When Hf2AsP (R3m) is calculated with PBEsol, the computed bandgap energy is 0.00 eV.
We ran PBEsol on ScAgO2 (P6_3/mmc) ((0001) biaxial strain, ε = -0.5%) and found that its ε_⊥ (normal to the (0001) plane) is 0.254 %.
We ran HSE06 on MnV3P2 (I4mm) (remark: doubtful) and found that its ΔE_f is -0.78 eV/atom.
When Ag2CdVTe4 (I-42m) is calculated with r2SCAN (remark: without LO-TO splitting), the highest optical phonon frequency at Γ is 261 1/cm.
We ran rVV10 on CaMg2Ga4 (I4/mmm) and found that its D(E) averaged from about 0.2 eV below to about 0.2 eV above E_F is 0.467 states/eV per atom.
We ran HSE06 on Pt3Ge (I4/mcm) and found that its computed bandgap energy is 0.00 eV.
When LiRuBr4 (I-4) is calculated with r2SCAN+rVV10 (remark: doubtful: a missing or small moment may come from starting with too little spin, or none), the total magnetic moment per atom is 0.17 Bohr magnetons per atom.
We ran PET-MAD-S 1.6 (machine-learned potential) on AuSb (I4/mmm) and found that its V/N is 23.5 Å³ per atom.
When Ag3AuSn2 (P-3m1) is calculated with MS0, the D(E) averaged from about 0.2 eV below to about 0.2 eV above E_F is 0.332 states/eV per atom.
When CdHgC4N4Se3S (P1) is calculated with r2SCAN, the cell length b is 8.588 Å, the cell parameter along the c axis is 8.614 Å, the mass per unit volume is 3.631 g cm⁻³ and the mean nearest-neighbour (NN) spacing is 1.511 Å.
We ran HSE06 on two-layer pseudowollastonite (monocalcium silicate) ((001) biaxial strain, ε = +1%) and found that its computed minimum vertical band gap is 6.490 eV.
When InAl3P4 (P3m1) is calculated with r2SCAN, the computed minimum vertical band gap is 2.168 eV.
When LaRh2In2B (P4/mmm) is calculated with PBEsol, the lowest q = 0 optical phonon frequency ν_opt (minus sign if imaginary) is 77.34 1/cm.
When GaAl2N3 (P4/nmm) ((110) biaxial strain, ε = -1.2%) is calculated with r2SCAN, the strain energy is 3.799 meV/atom and the average in-plane normal stress (+ tensile, − compressive) is -5.854 GPa.
We ran PBEsol+DMFT on palladium diselenide (PdSe2) (P2_1/c) and found that its computed bandgap energy is 0.00 eV. In experiments on PdSe2 (layered pentagonal, Pbca), the band gap is 0.5 eV (optical transmission and reflection).
We ran HSE06 on Al5As3Sb2 (Imm2) (+3% (001) biaxial strain, out-of-plane dimension fixed) and found that its computed bandgap energy is 1.52 eV.